DFT results

Formula	Space group	Case	Functional	Remark	Net moment [μB per atom]	experimental value
ScTiFe4	F-43m	-	DFT-LDA	doubtful	0.93	-
MoHfFeAl	#99	-	mBEEF	-	0.38	-
Fe2BiSbO8	#71	ε_[100] = +2.4%, uniaxial	r2SCAN+SOC	-	0.00	-
VWS4	#38	lattice fixed to that of NbWS4	HSE06+D3(BJ)	doubtful	0.17	-
TaCo2Al	Fm-3m	-2.25% uniaxial strain along [110]	r2SCAN meta-GGA	-	0.50	unstrained TaCo2Al (Fm-3m): saturation moment per atom = 0.375 μB
Co2NiAl	#123	-	DFT (PBEsol)	-	0.69	-
MgMoRuIr	#216	lattice fixed to that of MgTaRuIr	r2SCAN meta-GGA	-	0.19	-
BaMnSn	P4/nmm	-	optPBE-vdW	-	0.00	-
Ra2LaOsO6	#225	-	r2SCAN+rVV10	not the ground state	0.30	-
FeGe2	I4/mcm	+0.8% biaxial strain in the (110) plane	DFT (PBEsol)	-	0.36	-
MnFe2Pb3	#65	-	DFT (PBEsol)	-	1.10	-
Mg2RuPtCu4	#139	-	MS2	-	0.13	-
Eu2CuZn	#160	-	r2SCAN+D3(BJ)	-	3.81	-
CrMoSi3C5	#160	-	DFT-LDA	-	0.20	-
rock-salt chromium monocarbide	-	+1.6% biaxial strain parallel to (110), zero out-of-plane strain	DFT-LDA	-	0.00	-
CoPt3	#221	-	r2SCAN+SOC	doubtful: the run may have ended in a false, metastable or unconverged electronic or spin state	0.81	saturation moment per atom = 0.61 μB
TiCo2Ge	Fm-3m	on the lattice of TiCo2Si	r2SCAN meta-GGA	-	0.50	unstrained TiCo2Ge (L2_1, Fm-3m): saturation moment per atom = 0.485 μB
Fe6SnGe	P4/mmm	on the lattice of Fe6AlGe	DFT-LDA	-	1.36	-
titanium nitride	#221	-	HSE06 hybrid DFT	-	0.15	-
Cu2Br3Cl	#6	-	BEEF-vdW	doubtful: it relaxed to a cell whose proportions differ from the given one's by over 8%	0.15	-
magnesiocoulsonite (MgV2O4)	-	ε_[001] = +1.6%, uniaxial	r2SCAN+rVV10	not the ground state	0.57	-
Y6Co4NiPd	#139	-	optB86b-vdW	-	0.18	-
MnRh4	#87	-	DFT-LDA	not the ground state	0.52	-
Nb3CoAl3Ga2	#189	-	r2SCAN meta-GGA	-	0.21	-
TiNbCoSi2	#119	at p = 7.5 GPa	DFT-LDA	-	0.27	-
LuCo4Ga	#216	-	DFT-LDA	-	0.46	-
CrAu5	Pmmm	-	WC	-	0.00	-
Hf2ZrCo3Ni3Ga3	#44	-	r2SCAN meta-GGA	-	0.50	-
Au2CrO2	#164	+1% biaxial strain parallel to (0001), zero out-of-plane strain	DFT (PBEsol)	doubtful: the k-mesh, or the interpolation on it, may be too coarse	0.54	-
BaSrCrTaO6	#216	at p = 6 GPa	mBJ	not the ground state	0.30	-
Gd3ZrO	#115	-	r2SCAN meta-GGA	-	0.00	-
NbCo3	#69	-	HSE06 hybrid DFT	-	1.01	NbCo3 (C15, Fd-3m): saturation moment per atom = 0.128 μB